First-principles data

PBE gives Ga5In2As7 (Cm, monoclinic) (Cm configuration, 33% heteroatomic pairs) a calculated density of 5.135 g/cm³, a ⟨dNN⟩ of 2.520 Å, a lattice parameter along the a axis of 13.78 Å, a b lattice parameter of 4.155 Å, a c of 12.52 Å and a conventional-cell β of 95.82 °.

MACE-MPA-0 (machine-learned potential) gives Al3YO6 (R3, rhombohedral) a bulk modulus B of 184 GPa.

r2SCAN gives AlHf3C2 (P6_3/mmc, hexagonal) (keeping the Ta3AlC2 lattice) a ⟨dNN⟩ of 2.286 Å and a first-shell ⟨d⟩ at the Hf site of 2.201 Å.

r2SCAN predicts that In5GaSb6 (C2/m) (at 2 GPa) (remark: doubtful) has a DOS near EF (about ±0.4 eV) of 0.495 states/eV per atom.

RPBE gives fluorite MgF2 (remark: without LO-TO splitting) a maximum zone-center phonon frequency (no LO-TO splitting) of 372 cm⁻¹. Measurements on MgF2 (rutile, P42/mnm) find a highest zone-centre phonon of 511.2 cm⁻¹ (single crystal, 300 K, Raman spectroscopy).

HSE06 gives ZnGaScO4 (R3m, rhombohedral) (keeping the InGaZnO4 lattice) a calculated Eg (direct) of 4.002 eV.

MACE-MPA-0 (machine-learned potential) predicts that GaSn11 (Cm) (-1.6% biaxial strain in the (001) plane) has a strain energy Es of 3.411 meV atom⁻¹ and an avg. in-plane stress (+ = tension) of -1.285 GPa.

LDA predicts that RePbS2Se2 (P3m1, trigonal) (remark: doubtful: it includes the strain energy of another functional's geometry) has a formation energy per atom of -0.01 eV/atom.